Calculated properties

Within r²SCAN, cubic Ga₄PBi₃ [P4̄3m] is found to have a calculated energy band gap of 0.00 eV.
Within GAM, CaFeOSe [P21] is found to have a highest spin moment of any atom of 3.364 Bohr magnetons. When CaFeOSe (Cmc21) is measured, the ordered moment is 3.52 μB (for Fe, 5 K, powder neutron diffraction).
Within evGW@r2SCAN, Ga2ScAlO6 [C2/m] is found to have a calculated minimum direct band gap of 4.488 eV.
Within HSE, rhombohedral AgKC₂N₂ [R3̄m] is found to have a formation energy of -0.05 eV atom⁻¹. In experiments on AgKC2N2 (P-31c), the formation enthalpy is -16.3 kJ/mol (298.15 K).